Calculated properties

crystal & symmetry & theory & volume [Å^3/atom] & lab value \\
\hline
cubic TiPdPtZn & F-43m & r²SCAN & 14.8 & - \\
cubic Rb$_{2}$MnPdBr$_{6}$ & Fm-3m & r2SCAN+U+rVV10 & 29.2 & - \\
rhombohedral C & R-3m & r2SCAN+rVV10 & 9.0 & C (Fd-3m): volume 5.67 Å³/atom (diffraction) \\
monoclinic Tl$_{2}$Cu$_{2}$PaS$_{4}$ & C2/m & r²SCAN & 22.8 & - \\
monoclinic KGdCuO$_{3}$ & C2/m & r2SCAN+U & 14.4 & - \\
Sr3Rh2Zn2 & Pbcm & r²SCAN & 24.7 & - \\
trigonal NaMgNpBr$_{6}$ & P-31c & r2SCAN+rVV10 & 30.8 & - \\
monoclinic Hf$_{2}$Cr$_{3}$Mn & C2/m & r²SCAN & 16.0 & - \\
Y3Ni4Zn7 & C2/m & r²SCAN & 16.1 & - \\
Fr2Ca3I8 & C2/m & r2SCAN+rVV10 & 50.2 & - \\
NaLiCu2F8 & I422 & r²SCAN & 11.2 & - \\
trigonal RbTlHfBr$_{6}$ & P-31c & r2SCAN+rVV10 & 37.7 & - \\
tetragonal Ca$_{2}$Cu$_{3}$ZnSn$_{4}$ & P-4m2 & r²SCAN & 21.4 & - \\
triclinic AgCuF$_{5}$ & P-1 & r²SCAN & 13.2 & - \\
monoclinic Ba$_{3}$Zn$_{3}$Al & C2/m & r²SCAN & 32.2 & - \\
orthorhombic LiPb$_{2}$SbS$_{4}$ & Imma & r²SCAN & 23.4 & - \\
triclinic CuC$_{3}$N$_{3}$H$_{4}$Cl & P-1 & r2SCAN+rVV10 & 10.7 & volume 11.39 Å³/atom (203 K, diffraction) \\
TcO2F3 & P-1 & r2SCAN+rVV10 & 13.9 & - \\
monoclinic C$_{8}$H$_{18}$Cl$_{3}$FeN$_{2}$O$_{6}$ & C2 & r2SCAN+U+rVV10 & 9.4 & volume 9.97 Å³/atom (293 K, diffraction) \\
triclinic C$_{28}$H$_{22}$N$_{2}$Nd$_{2}$O$_{18}$ & P-1 & r2SCAN+rVV10 & 9.8 & - \\
La2PtGa2 & C2/m & r²SCAN & 25.1 & - \\
tetragonal Fe$_{2}$PtCu & I4/mmm & r²SCAN & 12.9 & - \\
tetragonal Fr$_{2}$AuI$_{5}$ & I4mm & r2SCAN+rVV10 & 46.9 & - \\
orthorhombic TlCuSn$_{2}$S$_{4}$ & Cmcm & r²SCAN & 22.9 & - \\
Fr2NaInBr6 & Fm-3m & r2SCAN+rVV10 & 34.2 & - \\
tetragonal Rb$_{2}$MgSnSe$_{4}$ & I-42m & r2SCAN+rVV10 & 29.5 & - \\
hexagonal BaCrCdH$_{6}$ & P-6m2 & r²SCAN & 12.0 & - \\
tetragonal RbLiMnSe$_{2}$ & I-4m2 & r2SCAN+rVV10 & 24.7 & - \\
monoclinic Na$_{2}$ErScTe$_{4}$ & P2/m & r2SCAN+rVV10 & 29.5 & - \\
orthorhombic Mo$_{3}$PdN & Cmmm & r²SCAN & 13.4 & - \\
orthorhombic Rb$_{2}$TiSeS$_{2}$ & Cmcm & r2SCAN+rVV10 & 28.8 & - \\
K3VO2S2 & P21/c & r²SCAN & 23.8 & - \\